{"compound": "LaC6", "space_group": "P63/mmc", "method": "LAK", "remark": "doubtful: it includes the strain energy of another functional's geometry", "formation energy from the elements [eV atom⁻¹]": -0.2}
{"compound": "tetragonal Eu2NdMn6Si6", "space_group": "I4/mmm", "method": "PBE+U", "formation energy from the elements [eV atom⁻¹]": -0.4}
{"compound": "monoclinic PNbS4", "space_group": "Cm", "method": "PET-OMat-S (machine-learned potential)", "remark": "doubtful: it includes the strain energy of another functional's geometry", "formation energy from the elements [eV atom⁻¹]": -0.4}
{"compound": "CdSe", "space_group": "Fm-3m", "system": "started as rocksalt", "method": "r²SCAN+D4", "formation energy from the elements [eV atom⁻¹]": -0.7, "expt.": "CdSe (P63mc): formation enthalpy = -140 kJ/mol (298 K, thermochemical tables)"}
{"compound": "monoclinic CoCu", "space_group": "Cm", "method": "PW91", "remark": "doubtful: it includes the strain energy of another functional's geometry", "formation energy from the elements [eV atom⁻¹]": 0.2}
{"compound": "tetragonal CaZn2Si2", "space_group": "P4/nmm", "method": "AM05", "formation energy from the elements [eV atom⁻¹]": -0.3}
{"compound": "trigonal ordered Sc0.5Ga0.5N", "space_group": "P-3m1", "method": "GGA-PBEsol", "formation energy from the elements [eV atom⁻¹]": -1.1}
{"compound": "L12 Nb3Si", "method": "PET-MAD-S 1.6 (machine-learned potential)", "formation energy from the elements [eV atom⁻¹]": -0.3}
{"compound": "monoclinic InGa3Al2P6", "space_group": "Cm", "method": "PET-MAD-S 1.6 (machine-learned potential)", "formation energy from the elements [eV atom⁻¹]": -0.5}
{"compound": "CoTiO2Br2", "system": "sheet", "method": "RPBE", "remark": "doubtful: it includes the strain energy of another functional's geometry", "formation energy from the elements [eV atom⁻¹]": -1.4}
{"compound": "tetragonal Pb3TiO5", "space_group": "I4/mcm", "method": "WC", "remark": "doubtful: it includes the strain energy of another functional's geometry", "formation energy from the elements [eV atom⁻¹]": -1.8}
{"compound": "trigonal HfSi3C2Ge2", "space_group": "P3m1", "method": "GGA-PBEsol", "formation energy from the elements [eV atom⁻¹]": 0.2}
{"compound": "YFe3GaBi", "space_group": "P-6m2", "method": "GGA-PBE", "remark": "not the ground state; doubtful: it includes the strain energy of another functional's geometry", "formation energy from the elements [eV atom⁻¹]": 0.0}
{"compound": "tetragonal Pb2AlBiO6", "space_group": "P4/mmm", "method": "MACE-MPA-0 (machine-learned potential)", "formation energy from the elements [eV atom⁻¹]": -1.5}
{"compound": "trigonal Sc2InN3", "space_group": "P-3m1", "method": "PET-MAD-S 1.6 (machine-learned potential)", "formation energy from the elements [eV atom⁻¹]": -1.5}
{"compound": "hexagonal ZrCo3B2", "space_group": "P6/mmm", "method": "LDA", "remark": "doubtful: it includes the strain energy of another functional's geometry", "formation energy from the elements [eV atom⁻¹]": -0.7}
{"compound": "orthorhombic Sr4Mn3P5", "space_group": "Amm2", "method": "GGA-PBE", "formation energy from the elements [eV atom⁻¹]": -0.6}
{"compound": "trigonal TiCu", "space_group": "P3m1", "method": "r²SCAN", "remark": "doubtful: it includes the strain energy of another functional's geometry", "formation energy from the elements [eV atom⁻¹]": 0.1, "expt.": "TiCu (P4/nmm): formation enthalpy = -22.25 kJ/mol (calorimetry)"}
{"compound": "triclinic ordered Al1.5Ga0.5BN3", "space_group": "P1", "method": "MS2", "remark": "doubtful: it includes the strain energy of another functional's geometry", "formation energy from the elements [eV atom⁻¹]": -1.2}
{"compound": "wurtzite InSb", "method": "GGA-PBEsol", "formation energy from the elements [eV atom⁻¹]": -0.1, "expt.": "InSb (cubic, F-43m): formation enthalpy = -30.5 kJ/mol (298 K)"}
{"compound": "trigonal In8N5P3", "space_group": "P3m1", "method": "rSCAN", "remark": "doubtful: it includes the strain energy of another functional's geometry", "formation energy from the elements [eV atom⁻¹]": -0.1}
{"compound": "Sn4SeTe7", "space_group": "Pm", "method": "PBE+D3(BJ)", "formation energy from the elements [eV atom⁻¹]": -0.2}
{"compound": "orthorhombic ordered Zn0.5Hg0.5Se0.5Te0.5", "space_group": "Pmm2", "method": "PET-MAD-S 1.6 (machine-learned potential)", "formation energy from the elements [eV atom⁻¹]": -0.5}
{"compound": "rhombohedral ordered Al0.25In0.75Sb0.25As0.75", "space_group": "R3m", "method": "GGA-PBEsol", "formation energy from the elements [eV atom⁻¹]": -0.2}
{"compound": "cubic KIrIn", "space_group": "F-43m", "method": "SevenNet-0 (machine-learned potential)", "formation energy from the elements [eV atom⁻¹]": 0.5}
{"compound": "trigonal WRuN2", "space_group": "P3m1", "method": "revPBE", "remark": "doubtful: it includes the strain energy of another functional's geometry", "formation energy from the elements [eV atom⁻¹]": 0.1}
{"compound": "Ni2MgSn", "space_group": "Fm-3m", "method": "r²SCAN", "remark": "doubtful: it includes the strain energy of another functional's geometry", "formation energy from the elements [eV atom⁻¹]": -0.3}
{"compound": "hexagonal ReSSe", "space_group": "P6_3mc", "method": "LDA", "remark": "doubtful: it includes the strain energy of another functional's geometry", "formation energy from the elements [eV atom⁻¹]": -0.3}
{"compound": "Mg2SnSiSb4", "space_group": "I-4", "method": "SevenNet-0 (machine-learned potential)", "formation energy from the elements [eV atom⁻¹]": -0.1}
{"compound": "Ga2AlInO6", "space_group": "Cm", "method": "r²SCAN", "formation energy from the elements [eV atom⁻¹]": -2.3}
{"compound": "HfMoN2", "space_group": "P-3m1", "method": "rev-vdW-DF2", "formation energy from the elements [eV atom⁻¹]": -1.1}
{"compound": "trigonal Ni3Au2CuSn6", "space_group": "P-3m1", "method": "GGA-PBE", "formation energy from the elements [eV atom⁻¹]": -0.2}